Calculated properties

formula, symmetry, functional, mean atomic volume [Å³/atom], observed
zinc-blende indium phosphide, F-43m, GFN1-xTB (tight binding), 27, volume 25.27 Å³/atom (diffraction)
3C-silicon carbide, -, PW91, 10, volume 10.35 Å³/atom (diffraction)
Ba2 Br3 Fe4 P3, Amm2, DFT-PBEsol, 22, -
As3 Ga2 In1, I-4m2, PET-MAD-S 1.6 (machine-learned potential), 25, -